Calculated properties

BaMoF6 (space group R-3m) | WC | minimum optical phonon frequency ω_min at the Γ point (imaginary modes negative) -55.82 1/cm
orthorhombic Ta₂O₅ (space group Pmmn), +1.5% uniaxial strain along [010] | GW (G0W0@r2SCAN) | theoretical lowest direct bandgap 4.483 eV [experiment: unstrained Ta2O5 (Amm2): band gap = 4.0 eV (powder, diffuse reflectance)]
tetragonal Sc₂NiTl (space group P4/mmm) | LDA | atomic volume 18 Å³ per atom
rhombohedral ordered Mg₀.₄Zn₀.₆ (space group R3̄m) | HSE06 | ΔH_f 0.0 eV per atom
antiferrodistortive SrTiO₃, +2% uniaxial strain along [100] | PBEsol | theoretical energy band gap 1.9 eV [experiment: unstrained SrTiO3 (perovskite, I4/mcm): band gap = 3.26 eV (single crystal, 3 K, optical absorption)]
hexagonal Zr₄GaSiC₂ (space group P6̄m2) | HSE06 (remark: without LO-TO splitting) | highest Γ-point phonon frequency 578 1/cm
orthorhombic CaZnHf₂O₆ (space group Imm2) | MACE-MPA-0 (machine-learned potential) | ΔH_f -3.1 eV per atom
rhombohedral CaCdSe₂ (space group R3̄m) | PBEsol | atomic volume 24 Å³ per atom
monoclinic HfO2 (space group P21/c), at 6 GPa | r²SCAN | maximum first-shell bond length around hafnium 2.203 angstrom | dilatation ΔV/V -3.118 %
tetragonal YInOSe₂ (space group P4/nmm) | PBEsol | mass density 6.053 g cm⁻³ | average nearest-neighbor distance 2.453 angstrom | lattice parameter a 3.933 angstrom | c-axis lattice parameter 13.40 angstrom | mean Y-site bond distance (CN = 4) 2.248 angstrom
Ta4Cr (space group R-3m) | MACE-MPA-0 (machine-learned potential) | atomic volume 17 Å³ per atom
hexagonal RbZnP (space group P6₃/mmc) | PBEsol | hole effective mass (harmonic mean over directions) 0.179 m_0 | isotropic shear modulus μ (Hill approximation) 27.58 GPa | aggregate Young's modulus Y (VRH) 67.21 GPa | C11 111.6 GPa | C12 31.41 GPa
trigonal TiV₅Al₂C₄ (space group P3m1) | r²SCAN | ΔH_f -0.7 eV per atom
tetragonal Zn₂GeSiP₄ (space group I4̄) | r²SCAN | ΔH_f -0.3 eV per atom
trigonal Ba₂MgF₆ (space group P3̄m1) | r²SCAN | minimum optical phonon frequency ω_min at the Γ point (imaginary modes negative) 36.80 1/cm | mean electronic dielectric constant ε_∞ 2.455 | polarization-averaged long-wavelength refractive index 1.567 | linear birefringence (e-ray index minus o-ray index) 0.005
hexagonal RbScTe₂ (space group P6₃/mmc) | HSE06 | theoretical lowest direct bandgap 2.325 eV
Pt2Cu3Ni3 (space group Fmmm) | BEEF-vdW | net magnetization 0.2 Bohr magnetons per atom
Rb2KRhF6 (space group Fm-3m) | HSE06 | mass density 3.920 g cm⁻³ | average nearest-neighbor distance 2.272 angstrom | lattice parameter a 8.977 angstrom | mean K-site bond distance (CN = 6) 2.512 angstrom [experiment: density = 4.01 g/cm³ (elpasolite, powder), a = 8.876 Å (diffraction)]
cubic CuAg₃ (space group Pm3̄m) | r2SCAN+SOC | density of states within about 0.2 eV of the Fermi energy 0.258 states/eV per atom
BaS2O6 (space group R3) | rVV10 | minimum optical phonon frequency ω_min at the Γ point (imaginary modes negative) 65.09 1/cm
tetragonal ordered Mg₀.₅Cd₀.₅Se (space group P4̄m2), on the lattice of MgCdS2 | PBEsol | mean electronic dielectric constant ε_∞ 5.921 | polarization-averaged long-wavelength refractive index 2.433 | linear birefringence (e-ray index minus o-ray index) -0.022
cubic Ni₂AuGa (space group Fm3̄m) | r²SCAN | density of states within about 0.2 eV of the Fermi energy 0.551 states/eV per atom | avg. Fermi velocity v_F 5.749 10⁵ m/s
Heusler Co₂MnTi (space group Fm3̄m) | r2SCAN+rVV10 (remark: doubtful) | atomic volume 12 Å³ per atom
rhombohedral Ag₅Pb (space group R32) | HSE06 | density of states within about 0.2 eV of the Fermi energy 0.253 states/eV per atom